Mn<sub>4</sub>AsCl<sub>5</sub> in P31m was studied in r2SCAN+U, where its maximum local moment m<sub>max</sub> equals 4.35 μB, its magnetization equals 0.00 T and its energetic preference for ferromagnetism over the lowest-lying alternative ordering equals -39 meV per magnetic atom.

TlAuF<sub>6</sub> in R-3m was studied in r2SCAN, where its calculated density equals 6.70 g cm⁻³, its energy above the lowest-energy combination of other phases equals 199 meV/atom and its cohesive energy E<sub>c</sub> equals 2.75 eV per atom.

Within r2SCAN+U+rVV10, CuFeCl<sub>4</sub> in Cmcm is found to have a ΔE<sub>f</sub> of -0.88 eV per atom.

monopotassium sulfate in P2<sub>1</sub>/c was studied in r2SCAN+rVV10, where its calculated density equals 2.48 g cm⁻³, its energy above the lowest-energy combination of other phases equals -9 meV/atom and its cohesive energy E<sub>c</sub> equals 4.24 eV per atom. When KHSO4 (Pbca) is measured, the density is 2.35 g/cm³ (293 K).

Mg2InTaO6 in R3 was studied in r2SCAN, where its calculated density equals 6.53 g cm⁻³, its energy above the lowest-energy combination of other phases equals 21 meV/atom and its cohesive energy E<sub>c</sub> equals 5.85 eV per atom.

dilithium metasilicate in C2/m was studied in HSE06, where its ΔE<sub>f</sub> equals -2.56 eV per atom. As measured, Li2SiO3 (Cmc21) has a formation enthalpy of -1649 kJ/mol (298 K, Kubaschewski's thermochemical tables).

Ho2Pd2Pb in P4/mbm was studied in r2SCAN (remark: 4f moments left out), where its net magnetic moment μ equals 0.00 μ_B/atom.

LaIrSi in P2<sub>1</sub>3 was studied in r2SCAN, where its degree of current spin polarization (negative when minority-spin dominated) equals 0.0 %.

GdYCu<sub>4</sub> in Imm2 was studied in r2SCAN, where its calculated density equals 7.79 g cm⁻³, its energy above the lowest-energy combination of other phases equals 0 meV/atom, its cohesive energy E<sub>c</sub> equals 4.18 eV per atom and its N(E<sub>F</sub>) equals 0.62 per eV per atom.

Within r2SCAN, MgTa2O4 in Pnnm is found to have a bulk modulus B<sub>0</sub> of 187 GPa.

lithium aluminum disulfide in I-42d was studied in PBE0, where its V/N equals 19.8 A^3/atom.

Within PBE, GdRh<sub>2</sub>SiB in I4mm is found to have a ΔE<sub>f</sub> of -0.85 eV per atom.

magnesite (magnesium carbonate) was studied in r2SCAN, where its calculated band gap E<sub>g</sub> equals 5.82 eV.

Within r2SCAN, Ti3B4 in Immm is found to have a shear modulus G of 226.5 GPa and a Young's modulus E of 513 GPa.

Within r2SCAN+U, Cs<sub>2</sub>CoO<sub>3</sub> in C2/m is found to have an energetic preference for ferromagnetism over the lowest-lying alternative ordering of -289 meV per magnetic atom.

Within r2SCAN, Hf<sub>2</sub>GeO<sub>6</sub> in C2/c is found to have a calculated density of 8.95 g cm⁻³, an energy above the lowest-energy combination of other phases of 35 meV/atom and a cohesive energy E<sub>c</sub> of 6.86 eV per atom.

NaMnBr<sub>4</sub> in Fdd2 was studied in r2SCAN+U, where its calculated density equals 3.77 g cm⁻³ and its energy above the lowest-energy combination of other phases equals 92 meV/atom.

BaCa<sub>2</sub>F<sub>6</sub> in Immm was studied in a learned potential, on a structure that the potential relaxed and DFT didn't, where its mean atomic volume of the structure optimised with a machine-learned potential and not with DFT equals 15.31 A^3/atom, its E<sub>f</sub> (MLIP energy and geometry, not DFT-relaxed) equals -4.190 eV per atom and its machine-learned force field energy above the hull of competing phases (MLFF-optimised geometry, not optimised by DFT) equals 53 meV/atom.

YBeB4 in Cmmm was studied in r2SCAN, where its net magnetic moment μ equals 0.00 μ_B/atom.

D019 Ti3Ga in P63/mmc was studied in PBE, where its calculated density equals 5.41 g cm⁻³, its energy above the lowest-energy combination of other phases equals -19 meV/atom, its cohesive energy E<sub>c</sub> equals 4.94 eV per atom and its N(E<sub>F</sub>) equals 0.70 per eV per atom.

CsMg<sub>4</sub>As<sub>3</sub> in P4/mmm was studied in HSE06, where its calculated smallest direct band-gap energy E<sub>g</sub>,dir equals 1.88 eV.

Be<sub>3</sub>B<sub>2</sub>N<sub>4</sub> in P6<sub>3</sub>/mmc was studied in r2SCAN, where its ΔE<sub>f</sub> equals -1.06 eV per atom.

Within r2SCAN, CsNiO<sub>2</sub> in I4/mcm is found to have a ΔE<sub>f</sub> of -0.96 eV per atom.

Cs<sub>3</sub>TlTeS in P-1 was studied in optB86b-vdW, where its calculated density equals 5.15 g cm⁻³ and its energy above the lowest-energy combination of other phases equals 21 meV/atom.